## RbLiGeF6 (space group P312)
DFT-HSE06 results
theoretical bandgap: 8.67 eV

## Ag2CaSSe3Sn (space group P1, no. 1)
DFT-HSE06 results
theoretical bandgap: 0.90 eV

## rhombohedral BiFeO3, (11-20)-plane biaxial strain: +2%
DFT-r2SCAN results
cell volume per atom: 12.8 A^3/atom
lab value: unstrained BiFeO3 (R3c): volume = 12.46 Å³/atom (298 K, diffraction)

## Au3LaO4 (space group Pm-3n, no. 223)
DFT-PBEsol results
E_f: -0.96 eV per atom

## phi-AgIn2, -0.75% [001] uniaxial strain
HISS results
theoretical bandgap: 0.00 eV
lab value: unstrained AgIn2 (C16, I4/mcm): band gap = 0 eV (a metal, no gap)

## Ag2AlGaSTe3 (space group P1, no. 1)
DFT-HSE06 results
E_f: -0.50 eV per atom

## GaRuZr4 (space group P4/mcc, no. 124)
DFT-PBEsol results
cell volume per atom: 19.7 A^3/atom

## C13H6Cl2N3O2 (space group P21/c, no. 14), (001)-plane biaxial strain: -1.5%
HSE06+D3 results
theoretical direct gap E_g,dir: 1.201 eV

## AuI4Li3 (space group Amm2, no. 38), constrained to the Li3AgI4 lattice
PBEsol+U results
m_e*: 0.24 m_e

## SnTe10Zr4 (space group C2/m, no. 12)
r2SCAN+D3(BJ) results
calculated density: 6.231 g/cm^3
mean nearest-neighbor separation: 2.897 angstrom
lattice parameter a: 35.35 angstrom
b-axis lattice constant: 3.983 angstrom
lattice constant c: 6.661 angstrom
angle between the a and c axes of the conventional cell: 90.10 deg

## O3SrTl (space group Pm-3m, no. 221)
MACE-MPA-0 (machine-learned potential) results
isotropic shear modulus μ (Hill approximation): 35.19 GPa
VRH Young's modulus: 93.76 GPa
elastic stiffness constant C11: 168.0 GPa
elastic stiffness constant C12: 55.77 GPa
elastic stiffness constant C44: 25.51 GPa
Poisson's ratio (Voigt–Reuss–Hill average): 0.332

## ScAg2GaS4 (space group C2), C2 order
DFT-PBEsol results
energy difference ΔE with respect to the I-4 ordered configuration: 1.748 meV/atom

## Co2ErZr (space group Amm2, no. 38)
MACE-MPA-0 (machine-learned potential) results
E_f: -0.24 eV per atom

## TaWC2 (space group Imm2)
DFT-PBEsol results
cell volume per atom: 10.8 A^3/atom

## Al2Cu2NiPtTa2 (space group P-4m2, no. 115)
DFT-HSE06 results
density of states within about 0.2 eV of the Fermi energy: 0.267 states/eV per atom
isotropic shear modulus μ (Hill approximation): 57.18 GPa
VRH Young's modulus: 156.3 GPa
elastic stiffness constant C11: 283.2 GPa
elastic stiffness constant C12: 120.6 GPa
elastic stiffness constant C13: 176.7 GPa

## Cd5Se3Te4Zn2 (space group R3m, no. 160), strained +1.12% in shear between [1-100] and [11-20]
DFT-PBEsol results
energy difference ΔE with respect to the unstrained lattice: 0.227 meV/atom
stress in shear: 0.215 GPa

## BFe (space group Cmcm, no. 63)
DFT-PBEsol results
distance from boron to the furthest atom in its first coordination sphere: 1.819 angstrom

## CsCl-type NiTi
DFT (LDA) results
density of states within about 0.2 eV of the Fermi energy: 1.373 states/eV per atom
average Fermi velocity: 3.501 10⁵ m/s

## AuBa6Cd (space group I4/mmm, no. 139)
PET-MAD-S 1.6 (machine-learned potential) results
bulk modulus B: 13 GPa

## HfPd6Ti (space group P4/mmm, no. 123)
DFT-HSE06 results
theoretical bandgap: 0.00 eV

## MoTiCSi (space group R3m), at 6 GPa
DFT-r2SCAN results
density of states within about 0.2 eV of the Fermi energy: 0.745 states/eV per atom
average Fermi velocity: 3.589 10⁵ m/s

## HfPbS3 (space group R-3, no. 148), constrained to the BaHfS3 lattice
HSE12 results
theoretical bandgap: 2.24 eV

## Co3NiRu3 (space group I4mm, no. 107), (001)-plane biaxial strain: -1.5%
DFT-r2SCAN results
remark: doubtful
energy difference ΔE with respect to the unstrained lattice: 3.254 meV/atom
half-trace of the in-plane stress tensor (compression negative): -3.265 GPa

## Be2Hg5S8Zn (space group C2, no. 5)
DFT-PBEsol results
theoretical bandgap: 0.68 eV